{"compound": "MgCd₂ZnTe₄", "space_group": "P3m1, #156", "method": "r2SCAN", "computed energy band gap [eV]": 1.45}
{"compound": "Ge3Sn3Si2", "space_group": "Cm", "system": "at 4.5 GPa", "method": "revPBE", "computed energy band gap [eV]": 0.00}
{"compound": "Zr₂CTl MAX phase", "method": "PBE", "computed energy band gap [eV]": 0.00}
{"compound": "BiTe", "space_group": "Fm-3m, #225", "system": "(110) plane strained biaxially by +0.5%", "method": "LDA", "computed energy band gap [eV]": 0.00}
{"compound": "BaSrZrTiO₆", "space_group": "Pmm2, #25", "system": "(001) plane strained biaxially by +4.5%", "method": "HSEsol", "computed energy band gap [eV]": 3.64}
{"compound": "Sc₂BiAlO₆", "space_group": "R3, #146", "system": "under uniaxial strain of +2% in the [0001] direction, other dimensions fixed", "method": "r2SCAN", "computed energy band gap [eV]": 2.99}
{"compound": "BN", "system": "2D slab", "method": "PBEsol+D3", "computed energy band gap [eV]": 4.64}
{"compound": "BiSbSe₂Te", "space_group": "R3m, #160", "method": "GW (G0W0@PBEsol)", "computed energy band gap [eV]": 0.57, "measured": "BiSbSe2Te (phase not stated): band gap 0.3 eV (single crystal, approximate, bulk gap of topological insulator)"}
{"compound": "ordered Ge₀.₅Si₂.₅N₄", "space_group": "Pm, #6", "system": "(001) plane strained biaxially by +1%", "method": "PBEsol", "computed energy band gap [eV]": 3.83}
{"compound": "Y₂O₃", "space_group": "P2₁/m, #11", "system": "(010) plane strained biaxially by -0.75%", "method": "PBE", "computed energy band gap [eV]": 2.81, "measured": "unstrained Y2O3 (Ia-3): optical gap 5.61 eV (polycrystal, Tauc analysis of the UV absorption edge)"}
{"compound": "TiO2-II", "space_group": "Pbcn", "method": "B3LYP", "computed energy band gap [eV]": 4.30, "measured": "TiO2 (Pbcn): band gap 3.18 eV (powder, nanostructure, valence-loss EELS and UV-VIS diffuse reflectance)"}
{"compound": "Au₃In₃N₂Sb₂", "space_group": "P4mm, #99", "system": "fixed Au₃In₃N₂Bi₂ cell", "method": "PBEsol", "computed energy band gap [eV]": 0.00}
{"compound": "TaVO₅", "space_group": "P2₁/m, #11", "method": "HSEsol", "computed energy band gap [eV]": 2.93}
{"compound": "Fe₃CoB₂", "space_group": "Fmm2, #42", "system": "(010) plane strained biaxially by -1.6%", "method": "LDA", "computed energy band gap [eV]": 0.00}
{"compound": "ordered ZnSe₀.₅Te₀.₅", "space_group": "P3m1, #156", "system": "(11-20) plane strained biaxially by +1.5%", "method": "HSE06@PBE", "computed energy band gap [eV]": 1.05, "measured": "unstrained ZnSe0.5Te0.5 (alloy, F-43m): band gap 2.3 eV"}
{"compound": "kyanite (Al2SiO5)", "space_group": "P-1", "system": "at 1.5 GPa", "method": "HSEsol", "computed energy band gap [eV]": 7.70, "measured": "Al2SiO5 (kyanite, P-1) at ambient pressure: band gap 9.4 eV (300 K, normal-incidence specular reflectance)"}
{"compound": "NbSn2S6", "space_group": "P-3m1", "method": "PBEsol", "computed energy band gap [eV]": 0.00}
{"compound": "wurtzite BeTe", "space_group": "P6₃mc, #186", "method": "GW (G0W0@PBEsol)", "computed energy band gap [eV]": 3.02, "measured": "BeTe (zinc blende, F-43m): band gap 2.8 eV (300 K, indirect, optical reflection)"}
{"compound": "2H-WSe₂", "system": "(0001) plane strained biaxially by +1.2%", "method": "PBE0@PBE", "computed energy band gap [eV]": 1.90, "measured": "unstrained WSe2 (2H, P63/mmc): band gap 1.2 eV (bulk, indirect)"}
{"compound": "ordered In₀.₃₇₅Al₀.₆₂₅N", "space_group": "P3m1, #156", "system": "under uniaxial strain of +4.5% in the [0001] direction, other dimensions fixed", "method": "PBE+D3", "computed energy band gap [eV]": 0.29}
{"compound": "WMoSe₂Te₂", "space_group": "P3m1, #156", "system": "+2.25% [11-20]/[0001] shear strain", "method": "HSE06@PBE", "computed energy band gap [eV]": 0.97}
{"compound": "Si₂N₂O", "space_group": "Cmc2₁, #36", "system": "uniaxial strain ε = +2% along [001]", "method": "PBEsol", "computed energy band gap [eV]": 4.78}
{"compound": "CdSnMgO₃", "space_group": "Pmm2, #25", "system": "at 12 GPa", "method": "TPSS", "computed energy band gap [eV]": 0.00}
{"compound": "ordered Mo₀.₄W₀.₆N", "space_group": "P-6m2, #187", "method": "PBE", "computed energy band gap [eV]": 0.00}